At the SCAN level, an atomically thin sheet of BiSbSeTe2 shows an electron affinity of 4.55 eV. According to HSE06@PBE, Ag3Br2H in P-3m1, #164 has a theoretical band gap of 1.55 eV. According to GGA-PBEsol, CuF4Na2 in P21/c, #14 (+1.5% biaxial strain parallel to (100)) has a lattice constant a of 3.262 Å, a lattice constant b of 9.355 Å, a lattice constant c of 5.715 Å, a density of 3.538 g/cm³, a mean distance to the nearest neighbour of 2.020 Å and a shortest distance from F to its first shell of neighbours of 1.909 Å. In experiments on CuF4Na2 (P21/c), a = 3.267 Å (single crystal, single-crystal X-ray diffraction, on the paper's own axes). At the SCAN level, an atomically thin sheet of ordered SnS1.25Se0.75 (uniaxially strained in-plane by +1%, normal to a shortest lattice vector) (remark: doubtful) shows an ionization energy of 6.39 eV. At the GGA-PBEsol level, thorium(IV) sulfide in Pnma, #62 (at the lattice parameters of ThSe2) (remark: without LO-TO splitting) shows a highest zone-center phonon of 288 cm⁻¹. At the optB88-vdW level, ZrWMo2S8 in Pmm2 (-2% uniaxial strain along [100]) (remark: doubtful: the average over energy may be far from the value at the Fermi level itself, and can even change the other way) shows a density of states within about 0.4 eV of the Fermi level of 0.304 states/eV per atom. According to r²SCAN+D3(BJ), Mg4NSbCl2 in I-4m2 (remark: doubtful) has a hole mass (harmonic mean over directions) of 0.568 m_e. At the GGA-PBE level, GeMo in P213, #198 (-1% biaxial strain parallel to (001)) shows a density of 9.077 g/cm³, a mean distance to the nearest neighbour of 2.499 Å, a shortest distance from Ge to its first shell of neighbours of 2.499 Å, a longest distance from Ge to its first shell of neighbours of 3.099 Å and a strain normal to the (001) plane of 0.659 %. At the GGA-PBEsol level, SnSi2O6 in C222 shows an electron effective mass of 0.62 electron masses. According to PET-OMat-S (machine-learned potential), PbSnSe2 in R-3m (remark: without LO-TO splitting) has a highest zone-center phonon of 136 cm⁻¹. According to r²SCAN, Au2Ag7Sn3 in Amm2 (+1.2% shear strain between [010] and [100]) (remark: doubtful) has a density of states within about 0.4 eV of the Fermi level of 0.274 states/eV per atom. At the GGA-PBE level, ErFe10Si2 in Immm, #71 shows a formation energy of -0.25 eV per atom. According to PET-OMat-S (machine-learned potential), chalcopyrite AgInS2 in I-42d (+1% biaxial strain in the (110) plane) has an energy relative to the unstrained cell of 1.287 meV/atom and a mean in-plane stress, positive in tension of 0.802 GPa. According to GGA-PBE, Cu5Sn3 in P-6m2, #187 has a formation energy of 0.13 eV per atom. At the GGA-PBEsol level, Al2GaN3 in Cm, #8 shows an electron effective mass of 0.27 electron masses. According to rev-vdW-DF2, Al3B3N5As in P3m1 (on the lattice of Ga3B3N5As) has a theoretical band gap of 0.00 eV. According to PET-MAD-S 1.6 (machine-learned potential), ordered In0.25Al0.75 in P-6m2, #187 (at the lattice parameters of CdAl3) (remark: without LO-TO splitting) has a highest zone-center phonon of 331 cm⁻¹. According to LDA, MoPtSe4 in P-6m2, #187 has a volume of 19.7 Å³ per atom. At the rev-vdW-DF2 level, GaAlB2Sb4 in Pmm2 shows a volume of 23.8 Å³ per atom. At the MACE-MPA-0 (machine-learned potential) level, IO2PTh2 in P4mm, #99 shows an elastic constant C44 of 20.55 GPa, a Poisson's ratio (Hill average) of 0.117, a longitudinal speed of sound in a polycrystal of 3.090 km/s, a transverse speed of sound in a polycrystal of 2.035 km/s and an elastic Debye temperature of 237.1 K. According to rVV10, α-SnSe in Pnma (+2.4% shear strain between [001] and [100]) has an energy relative to the unstrained cell of 0.607 meV/atom and a shear stress of 0.281 GPa. At the LDA level, Ni in Fm-3m shows a magnetic moment of 0.63 μB per atom. As measured, Ni (Fm-3m) has a saturation moment per atom of 0.616 μB (near 0 K). At the PBE+D3(BJ) level, MoSe4Te4W3 in Pmm2, #25 (+1% uniaxial deformation along [001]) shows a volume of 22.4 Å³ per atom. At the GGA-PBEsol level, FeNi2O3 in P-3m1, #164 (-0.8% biaxial strain parallel to (10-10)) (remark: not the ground state) shows a lattice constant c of 7.210 Å, a density of 6.785 g/cm³, a mean distance to the nearest neighbour of 2.070 Å, a shortest distance from O to its first shell of neighbours of 2.051 Å, a longest distance from O to its first shell of neighbours of 2.117 Å and a strain normal to the (10-10) plane of 1.197 %.